Ba1 O9 Pb3 Sr2 in P-3m1, lattice fixed to that of BaSr2Ti3O9 | r2SCAN | theoretical bandgap energy: 0.44 eV
Cu1 Se4 Zr2 in Fd-3m, -0.5% (110) biaxial strain | GFN1-xTB (tight binding) | theoretical bandgap energy: 0.00 eV
Sc5AlN6 in C2/m, +1% uniaxial strain along [100] | PBE | theoretical bandgap energy: 0.22 eV
scandium tantalate in P21, lattice fixed to that of YTaO4 | SCAN | theoretical bandgap energy: 3.55 eV
6H-ZnS in P63mc, -1.5% biaxial strain in the (0001) plane | PBE+D3(BJ)+U | theoretical bandgap energy: 2.40 eV [measured: unstrained ZnS (6H, P63mc): band gap = 3.84 eV]
copper(II) iodide, two-dimensional crystal | vdW-DF-C09 | theoretical bandgap energy: 0.00 eV
Al2 Ga4 P3 Sb3 in Pmm2 | LDA | theoretical bandgap energy: 0.21 eV
cubic PbHfO3 in Pm-3m | r2SCAN | theoretical bandgap energy: 2.94 eV [measured: PbHfO3 (perovskite, Pbam): band gap = 3.4 eV (optical measurement)]
As1 Ga3 Sb2 in P3m1, -0.75% (0001) biaxial strain | rev-vdW-DF2 | theoretical bandgap energy: 0.00 eV
In4 N1 P2 Sb1 in R3m, biaxially strained by +1% in the (0001) plane, cell otherwise fixed | r2SCAN | theoretical bandgap energy: 0.00 eV
ordered Ga0.25In0.75Sb in Amm2 | LDA | theoretical bandgap energy: 0.00 eV
ordered PbS0.4Se0.6 in C2/m | LDA | theoretical bandgap energy: 0.28 eV
orthorhombic nickel germanide, -1.5% axial strain in the [001] direction | LDA | theoretical bandgap energy: 0.00 eV
ordered Hg0.25Mg0.75S in Pm, at 4.5 GPa | HSE06@PBE | theoretical bandgap energy: 2.97 eV
Ag2 Cd1 in I4/mmm, -0.75% (001) biaxial strain | PBEsol | theoretical bandgap energy: 0.00 eV
C2 Co6 Ge1 Zn1 in P4/mmm, +0.8% (001) biaxial strain | LDA | theoretical bandgap energy: 0.00 eV
Hg3 In2 S6 in P3m1, +1% axial strain in the [11-20] direction | vdW-DF2 | theoretical bandgap energy: 0.00 eV
Ge6 O8 Si1 in P63mc | PBE | theoretical bandgap energy: 2.64 eV
NbSe2, sheet, +0.5% uniaxial strain in its plane, at right angles to a shortest lattice vector | GFN1-xTB (tight binding) | theoretical bandgap energy: 0.00 eV
Ge1 O8 Zr3 in P4/mmm | PBE (remark: doubtful: the gap is so narrow that the bands may be crossed or inverted) | theoretical bandgap energy: 0.12 eV
LuF3 in P-3m1 | AM05 | theoretical bandgap energy: 6.93 eV
Zn8S5Se3 in P3m1, -1% uniaxial strain along [1-100] | GLLB-SC | theoretical bandgap energy: 2.54 eV
Cl6 Cs1 Li4 Rb1 in C2/m, +1% (001) biaxial strain | LDA | theoretical bandgap energy: 4.72 eV
Pb1 S1 Se1 Zn1 in P3m1, at 2 GPa | WC | theoretical bandgap energy: 0.61 eV
Re1 Se4 W1, two-dimensional crystal, +2.4% equibiaxial in-plane strain | PBEsol | theoretical bandgap energy: 0.00 eV
Ca3 O4 Ta1 in Pm-3m, lattice fixed to that of Ca3VO4 | PBE | theoretical bandgap energy: 0.00 eV
La3 Nb1 O14 Ta1 Y3 in P1 | HSE06@PBE | theoretical bandgap energy: 5.12 eV
wurtzite BAs in P63mc, +2.4% biaxial strain in the (0001) plane | GW (G0W0 from PBE) | theoretical bandgap energy: 1.59 eV [measured: unstrained BAs (zincblende, F-43m): band gap = 1.82 eV]
C1 N1 Nb1 W1 in P4/mmm | PBEsol | theoretical bandgap energy: 0.00 eV
ordered CdS0.5Se0.5 in P4/mmm | PBEsol0 | theoretical bandgap energy: 0.00 eV
wurtzite zinc selenide, +1% (0001) biaxial strain | vdW-DF-cx | theoretical bandgap energy: 1.34 eV [measured: unstrained ZnSe (wurtzite, P63mc): band gap = 2.8 eV (300 K, direct)]
Ga4 In1 P4 Sb1 in R3m | HSE06 | theoretical bandgap energy: 0.40 eV